DFT results

DFT-r2SCAN gives Co₃Lu₂Mn (R3̄m, rhombohedral) a calculated band gap Eg of 0.00 eV.
DFT-r2SCAN predicts that IrO₆Sc₂ (P4₂/mnm, tetragonal) has a max. atomic moment of 1.10 Bohr magnetons, a net magnetization of 0.00 T and an energetic preference for ferromagnetism over the lowest-lying alternative ordering of -67 meV per magnetic atom.
GW (G0W0 from r2SCAN) gives Cl₃RbSr (R3̄, rhombohedral) (start: r²SCAN) a calculated band gap Eg of 8.51 eV.
DFT-r2SCAN gives BNTiV (Cmcm, orthorhombic) an atomic volume of 9.3 Å^3/atom.
HSEsol gives cesium tetrachloropalladate(II) (I4/mmm, tetragonal) a magnetic moment of 0.00 μB per atom.
DFT-r2SCAN predicts that SrPbWO5 (C2/m) has a magnetic moment of 0.00 μB per atom.
PBEsol+DMFT at 600 K predicts that LaMn₃O₁₂V₄ (Im3̄, cubic) (double counting: following, kelvin: 600) has a proportion of states on the magnetic ions at the poorer edge of the DMFT band gap, defined as 0 if the gap is absent or set by a broad band of 82 % and a mean persistent Mn moment (DMFT) of 4.0 Bohr magnetons.
DFT-HSE06 predicts that Ag3AuO2 (R-3m) has a calculated band gap Eg of 1.58 eV.
DFT-PBE gives BP₂Ru₃Sc₃ (P6̄2m, hexagonal) a magnetic moment of 0.00 μB per atom.
DFT-r2SCAN predicts that cobalt(III) bromide (Cmc2₁, orthorhombic) has a magnetic moment of 0.00 μB per atom.
r2SCAN+rVV10 gives PrRbSe₂ (R3̄m, rhombohedral) (remark: 4f levels left out) a calculated band gap Eg of 2.18 eV.
mBJ predicts that Au₂BaS₄Sn (C222₁, orthorhombic) has a calculated offset of the smallest direct gap above Eg from the modified Becke–Johnson (mBJ) potential of 0.15 eV.
rev-vdW-DF2 gives β-PbO (Pbcm) an atomic volume of 19.9 Å^3/atom. In the lab, PbO (Pbcm) shows a volume of 19.08 Å³/atom (diffraction).
DFT-r2SCAN predicts that Cu₂H₃KO₁₀Se₂ (C2/m, monoclinic) (remark: the magnetic order is undecided) has a max. atomic moment of 0.72 Bohr magnetons, a net magnetization of 0.11 T and an energetic preference for ferromagnetism over the lowest-lying alternative ordering of 0.0 meV per magnetic atom.
the free ion's multiplets gives YbOBr (Pmmn) an effective paramagnetic moment μ_eff of the isolated f-electron ion at 300 K of 4.5 Bohr magnetons.
r2SCAN+U gives Ni₂O₁₂P₂Sr₃ (C2/m, monoclinic) a calculated band gap Eg of 0.00 eV.
DFT-HSE06 predicts that AlF₆KMg (P4/nmm, tetragonal) has a calculated direct gap Eg^dir of 8.41 eV.
DFT-r2SCAN predicts that O₅Rb₄Rh (I4, tetragonal) has a mass density of 4.08 g/cm^3, a formation energy with respect to competing phases of 17 meV per atom and an atomization energy per atom of 3.46 eV per atom.
r2SCAN+rVV10 gives BaFe₂Te₃ (Pm, monoclinic) a mass density of 5.82 g/cm^3, a formation energy with respect to competing phases of 27 meV per atom and an atomization energy per atom of 4.01 eV per atom.
DFT-r2SCAN gives CoIn₄LaMg (P4/mmm, tetragonal) an atomic volume of 23.2 Å^3/atom.
DFT-r2SCAN gives W6Co7 (R-3m) a magnetic moment of 0.46 μB per atom.
a fit to the RPA's screening (on r2SCAN's bands) predicts that BiMg2AlS5 (P3m1) has an inverse range of the dielectric screening of 1.22 Å⁻¹.
r2SCAN0 predicts that B₂F₇Tl (R3̄m, rhombohedral) has a magnetic moment of 0.00 μB per atom.
r2SCAN+rVV10 predicts that B₂CoF₂O₃ (Cmc2₁, orthorhombic) has a heat of formation of -2.46 eV per atom.
DFT-PBE gives barium monoferrite (BaFe₂S₄) an atomic volume of 22.2 Å^3/atom.
DFT-PBE gives CaZr4S8 (F-43m) an atomic volume of 24.6 Å^3/atom.
DFT-r2SCAN gives C₃Hf₂N₂Ta₃ (I4/mmm, tetragonal) a heat of formation of -1.15 eV per atom.
DFT-HSE06 gives Ag₂HgI₂S (Cmc2₁, orthorhombic) a calculated direct gap Eg^dir of 2.44 eV.
r2SCAN+rVV10 gives BiNaPbTe₃ (Cm, monoclinic) a calculated direct gap Eg^dir of 0.60 eV.
DFT-PBE predicts that GeMgO₆Te (P312, trigonal) has a calculated direct gap Eg^dir of 2.57 eV.
r2SCAN+rVV10 gives C₂KLaO₆ (R3̄, rhombohedral) an atomic volume of 15.0 Å^3/atom.
r2SCAN+rVV10 gives Na3Ni11Co3O28 (P1) a magnetic moment of 0.00 μB per atom.